First-principles data

Calculations on h-boron nitride (uniaxial [112̄0] strain of -2%) with rev-vdW-DF2 yield an average volume per atom of 8.8 Å³ per atom. Measurements on unstrained BN (P63/mmc) find a volume of 9.04 Å³/atom (diffraction).
Calculations on cesium triiodide (I4/mmm, #139) with PBE+D3(BJ) yield an average volume per atom of 42.3 Å³ per atom. Measurements on CsI3 (Pnma) find a volume of 47.45 Å³/atom (diffraction).
With GGA-PBE, we obtain for Ag2HgI4 (I-4) (+2.4% biaxial strain in the (001) plane) an average volume per atom of 41.1 Å³ per atom. When unstrained Ag2HgI4 (I-4) is measured, the volume is 36.01 Å³/atom (diffraction).
With MACE-MPA-0 (machine-learned potential), we obtain for PdNi3Si4 (Pm) an average volume per atom of 12.8 Å³ per atom.
Calculations on CsRb3F2Br2 (I4/mmm) with SevenNet-0 (machine-learned potential) yield an average volume per atom of 35.7 Å³ per atom.
Calculations on Zn₆S₅Se (P4̄m2, #115) with PET-OMAD-S+D3(BJ) (machine-learned potential) yield an average volume per atom of 19.1 Å³ per atom.
With PBE+D3(BJ), we obtain for HfPd₂Te₄Se₂ (P3m1, #156) (-0.8% equibiaxial strain in (0001)) an average volume per atom of 23.7 Å³ per atom.
Calculations on NbMoGe2Si2 (Pm) (-1.5% biaxial strain in the (001) plane) with GGA-PBE yield an average volume per atom of 15.4 Å³ per atom.
Calculations on Ta₄VN₅ (P6̄m2, #187) (-0.8% equibiaxial strain in (0001)) with r²SCAN yield an average volume per atom of 10.3 Å³ per atom.
Calculations on SnC3Si (R3m) (at 12 GPa) with DFT-LDA yield an average volume per atom of 10.9 Å³ per atom.
With GGA-PBE, we obtain for WC-type niobium nitride (P6̄m2, #187) an average volume per atom of 10.9 Å³ per atom. In the lab, NbN (P-6m2) shows a volume of 10.44 Å³/atom (diffraction).
With MACE-MPA-0 (machine-learned potential), we obtain for Na₂Hf₂O₅ (P4/mmm, #123) an average volume per atom of 14.5 Å³ per atom.
Calculations on 21R-SiC (R3m) with non-SCC DFTB (tight binding) yield an average volume per atom of 10.5 Å³ per atom. Measurements on SiC (P3m1) find a volume of 10.34 Å³/atom (diffraction).
Calculations on ordered InP₀.₄As₀.₆ (Imm2, #44) (+0.75% equibiaxial strain in (010)) with GFN1-xTB (tight binding) yield an average volume per atom of 27.6 Å³ per atom.
With GGA-PBEsol, we obtain for perovskite-type YRh₃B (Pm3̄m, #221) (+4.5% equibiaxial strain in (110)) an average volume per atom of 15.1 Å³ per atom. In the lab, unstrained YRh3B (Pm-3m) shows a volume of 14.44 Å³/atom (diffraction).
Calculations on Ru₂Cu₅Al₅ (R3, #146) (+1% equibiaxial strain in (0001)) with GGA-PBE yield an average volume per atom of 13.8 Å³ per atom.
Calculations on V₃S₄Se₂ (P3̄m1, #164) with PBE+D3(BJ) yield an average volume per atom of 17.0 Å³ per atom.
Calculations on Ta2S5 (P2/m) (at 3 GPa) with DFT-LDA yield an average volume per atom of 22.3 Å³ per atom.
Calculations on LaIn2N3 (P-3m1) with GGA-PBE yield an average volume per atom of 15.1 Å³ per atom.
Calculations on Zr₄Al₃ (P6/mmm, #191) (-1.2% equibiaxial strain in (0001)) with GGA-PBE yield an average volume per atom of 19.4 Å³ per atom.
With GGA-PBEsol, we obtain for MoAg (Cmmm, #65) an average volume per atom of 15.7 Å³ per atom.
Calculations on Mo₃NbN₄ (Pm3̄m, #221) with WC yield an average volume per atom of 10.2 Å³ per atom.
With GGA-PBE, we obtain for ordered Ga₀.₇₅Al₀.₂₅N (P4̄3m, #215) (+2% equibiaxial strain in (110)) an average volume per atom of 12.1 Å³ per atom.
Calculations on ordered W₀.₅Mo₀.₅Co₃ (P6̄m2, #187) (+0.8% equibiaxial strain in (112̄0)) with EAM (force field) yield an average volume per atom of 12.0 Å³ per atom.
With MACE-MPA-0 (machine-learned potential), we obtain for δ-H₃AlO₃ (-1% equibiaxial strain in (001)) an average volume per atom of 6.8 Å³ per atom. As measured, unstrained H3AlO3 (P21/c) has a volume of 7.39 Å³/atom (diffraction).
With optB88-vdW, we obtain for AlBNP (P-6m2) an average volume per atom of 16.1 Å³ per atom.
With GGA-PBE, we obtain for Ti₂PdPtGeSi (Pmm2, #25) an average volume per atom of 17.4 Å³ per atom.
With SevenNet-l3i5 (machine-learned potential), we obtain for lithium metathioborate (R3m, #160) (external pressure of 4 GPa) an average volume per atom of 14.0 Å³ per atom.
With PBE+D3(BJ), we obtain for HfPtS₄ (P2/m, #10) an average volume per atom of 19.8 Å³ per atom.
With GGA-PBEsol, we obtain for Cd₃S₂Te (I4̄m2, #119) an average volume per atom of 27.5 Å³ per atom.
With GGA-PBEsol, we obtain for CuPt-ordered GaAs₀.₅Sb₀.₅ (R3m, #160) (+1.6% equibiaxial strain in (112̄0)) an average volume per atom of 26.2 Å³ per atom.
With rVV10, we obtain for Re₂Mo₂SeTe₇ (Pm, #6) an average volume per atom of 26.0 Å³ per atom.